Simulation summary

Crystal, Space group, Case, experiment, Theory, Remark, Calculated band gap [eV]
cubic CaAgRhH₆, "F-43m, No. 216", -, -, DD-r2SCANH, -, 3.91
trigonal Zn₂Cd₄SeTe₅, "P3m1, No. 156", "+3% (0001) biaxial strain, out-of-plane dimension fixed", -, r2SCAN50, -, 3.50
V3Cr, Immm, -, -, HISS, doubtful: it relaxed to a cell whose proportions differ from the given one's by over 8%, 0.00
orthorhombic LaCo₂Si₂, "Fmmm, No. 69", -, -, HSE12s+SOC, -, 0.00
fcc Ir, Fm-3m, -, "band gap 0 eV (a metal, no gap)", vdW-DF2, -, 0.00
monoclinic In₃AlN₄, "Pm, No. 6", -, -, WC, -, 0.37
hexagonal HfNiP, "P-6m2, No. 187", +2.4% (0001) biaxial strain, -, rev-vdW-DF2, -, 0.00
monoclinic Cu₂NiSiO₄, "P2/m, No. 10", -1.6% axial strain in the [001] direction, -, AM05+U, -, 2.10
cubic HfRuRhIn, "F-43m, No. 216", -, -, HISS, -, 0.00
PbGe8Si3, P3m1, -, -, PBEsol, -, 0.00
orthorhombic W₂Mo₃, "Fmmm, No. 69", -, -, GAM, -, 0.00
hexagonal ZnWN₂, "P6₃/mmc, No. 194", -1.5% (10-10) biaxial strain, -, PBEsol, -, 0.37
orthorhombic InAlPSb, "Pmm2, No. 25", P = 1 GPa, -, TASK, -, 1.09
InAu2Sb, Pm, -, -, vdW-DF3-opt1, -, 0.00
InB4PSb4, I-4, -, -, EV93, -, 0.83
orthorhombic SrLaAuS₃, "Cmcm, No. 63", with the lattice vectors of SrYAuS₃, -, DD-r2SCANH+SOC, -, 2.76
15R-silicon carbide, -, +0.8% axial strain in the [11-20] direction, "unstrained SiC (15R, R3m): band gap 3.0 eV (indirect)", HSE06, -, 2.77
tetragonal YTiSb, "P4/nmm, No. 129", -, -, HSE06, -, 0.00
CSi3, Cmcm, -, -, HSE06, -, 0.00
monoclinic CaGaH₅, "P2₁, No. 4", +2% (001) biaxial strain, -, PBEsol, -, 2.10
monoclinic GaAlAs₂, "Cm, No. 8", -, -, evGW@r2SCAN, -, 2.00
trigonal Ga₂Al₂P₃As, "P3m1, No. 156", -, -, r2SCAN+rVV10, -, 1.48
trigonal KLiCdO₂, "P3m1, No. 156", -, -, HSEsol, -, 2.60
rhombohedral lanthanum scandate, "R3c, No. 161", with the lattice vectors of YScO₃, unstrained LaScO3 (Pnma): band gap 6.0 eV (onset of optical conductivity), DD-r2SCANH, -, 6.89
monoclinic Ca₄Au₂AsP, "P2/m, No. 10", -, -, HISS, -, 0.67
tetragonal VWMo₂Si₈, "P4/mmm, No. 123", -, -, HSE06, -, 0.00
trigonal HfTi₂SiC₄, "P3m1, No. 156", -, -, DD-RSH-CAM, -, 1.26
tetragonal HfAlS, "P4/nmm, No. 129", with the lattice vectors of HfGaS, -, rev-vdW-DF2, -, 0.00
hexagonal CsLuO₂, "P6₃/mmc, No. 194", -, -, RS-DDH, -, 4.60
Na2In3Br2Cl3, Cm, -, -, mBEEF, -, 2.70
trigonal Cs₂AgRhCl₆, "P-3m1, No. 164", "+2% (10-10) biaxial strain, out-of-plane dimension fixed", -, DD-RSH-CAM+SOC, -, 5.33
orthorhombic CoRh₃Fe₂Ga₂, "Fmmm, No. 69", -, -, HISS, -, 0.00